Calculated properties

With MACE-MPA-0+D3(BJ) (machine-learned potential), we obtain for GeSiN2O (Cc, No. 9) (uniaxial strain ∥ [010]: +2%, transverse dimensions constant) an energy relative to the unstrained cell of 2.680 meV/atom and a uniaxial stress, positive in tension of 3.329 GPa. With GGA-PBEsol, we obtain for a freestanding sheet of PtVSe4 a mean distance to the nearest neighbour of 2.496 Å, a height between the outermost atoms of 2.924 Å, a lattice constant a of 3.486 Å, a lattice constant b of 6.152 Å and a mean distance from the V site to its 6 nearest neighbours of 2.499 Å. Calculations on GeSi7C7Sn (P3m1, No. 156) (-0.5% axial strain in the [0001] direction) with GGA-PBEsol yield a mean transverse strain of 0.093 %. With GGA-PBEsol, we obtain for PtCo (P-6m2, No. 187) (at the lattice parameters of CoCu) a magnetic moment of 1.00 μB/atom. As measured, unstrained PtCo (tetragonal, P4/mmm) has a saturation moment per atom of 1.18 μB (low temperature). Calculations on TaO2 (I41/amd) (at 6 GPa) with GGA-PBEsol yield a volume of 11.3 Å³/atom. In experiments on TaO2 (I41/a) at ambient pressure, the volume is 11.31 Å³/atom (diffraction). Calculations on Ru3W (Pm-3m, No. 221) with r2SCAN+rVV10 yield a density of states within about 0.2 eV of the Fermi level of 0.842 states/eV per atom, a mean Fermi velocity of 5.149 10⁵ m/s, a shear modulus (Hill average) of 187.0 GPa, a Young's modulus (Hill average) of 474.6 GPa, an elastic constant C11 of 502.9 GPa and an elastic constant C12 of 261.4 GPa. Calculations on BiAlO3 (P63/mmc) with revPBE yield a volume of 13.6 Å³/atom. With DFT-LDA, we obtain for GeGa4Te7 (P-3m1, No. 164) a density of states within about 0.4 eV of the Fermi level of 0.430 states/eV per atom. With PET-OMat-S (machine-learned potential), we obtain for SiGe (Cm, No. 8) a volume of 21.9 Å³/atom. With GGA-PBE, we obtain for eitelite MgNa2C2O6 (under 7.5 GPa pressure) a change in volume of -8.923 %. Calculations on GeSi3O8 (P2/m, No. 10) (ε_biax = +1% in the (001) plane) with GGA-PBE yield an electron effective mass of 0.42 m_e. Calculations on Ni2ReSi (Fm-3m, No. 225) (at the lattice parameters of MnNi2Si) with rSCAN yield a density of states within about 0.2 eV of the Fermi level of 0.759 states/eV per atom, a mean Fermi velocity of 3.220 10⁵ m/s and a spin polarisation near the Fermi level of -15.52 %.